NbO2 [P2_1/c] by r²SCAN + SOC -> r2SCAN gap with the coupling 0.37 eV; vs lab value: NbO2 (I41/a): band gap 0.88 eV
Cd2OSe [I-42d] by r²SCAN + SOC -> r2SCAN gap with the coupling 0.27 eV
MoTeS [R3m] by r²SCAN + SOC -> r2SCAN gap with the coupling 0.60 eV
URbO3Cl [P2_1/m] by r²SCAN + SOC -> r2SCAN gap with the coupling 1.66 eV
C32H32N2O3 [C2] by r²SCAN + SOC -> r2SCAN gap with the coupling 3.63 eV
Hg2PbS2I2 [P4/mbm] by r²SCAN + SOC -> r2SCAN gap with the coupling 1.47 eV
Ba4SbPO [I4mm] by r²SCAN + SOC -> r2SCAN gap with the coupling 0.83 eV
Li2Na3IO6 [C2/m] by r²SCAN + SOC -> r2SCAN gap with the coupling 3.06 eV
Pb2TlNaBr6 [R3] by r²SCAN + SOC -> r2SCAN gap with the coupling 2.03 eV
gamma-AlLiSiO4 by r²SCAN + SOC -> r2SCAN gap with the coupling 5.90 eV
C18H20Cl6N2O2Pt [P-1] by r²SCAN + SOC -> r2SCAN gap with the coupling 2.29 eV
Ga2InF9 [P321] by r²SCAN + SOC -> r2SCAN gap with the coupling 5.40 eV
PtTl2I4Br2 [C2/m] by r²SCAN + SOC -> r2SCAN gap with the coupling 0.68 eV
PbYIO6 [P-31c] by r²SCAN + SOC -> r2SCAN gap with the coupling 2.31 eV
Rb6ICl5 [C2/m] by r²SCAN + SOC -> r2SCAN gap with the coupling 4.71 eV
IrSeBr [P3m1] by r²SCAN + SOC -> r2SCAN gap with the coupling 1.09 eV
Cu7TlS4 [P4/n] by r²SCAN + SOC -> r2SCAN gap with the coupling 0.85 eV
Tc3K2Se6 [C2/c] by r²SCAN + SOC -> r2SCAN gap with the coupling 1.13 eV
Mg3Rb2SiAs4 [C222] by r²SCAN + SOC -> r2SCAN gap with the coupling 1.38 eV
B2 KBr by r²SCAN + SOC -> r2SCAN gap with the coupling 4.88 eV; vs lab value: KBr (phase not stated): band gap 7.4 eV (single crystal, direct)
RbCsCl2F8 [I-4] by r²SCAN + SOC -> r2SCAN gap with the coupling 3.80 eV
Al2BiSbO8 [Cmmm] by r²SCAN + SOC -> r2SCAN gap with the coupling 1.15 eV
C18H18N2O8 [P-1] by r²SCAN + SOC -> r2SCAN gap with the coupling 2.96 eV
demicheleite-(Cl) (BiSCl) [Pnma] by r²SCAN + SOC -> r2SCAN gap with the coupling 1.51 eV; vs lab value: band gap 1.89 eV (experimental value quoted from Springer Materials)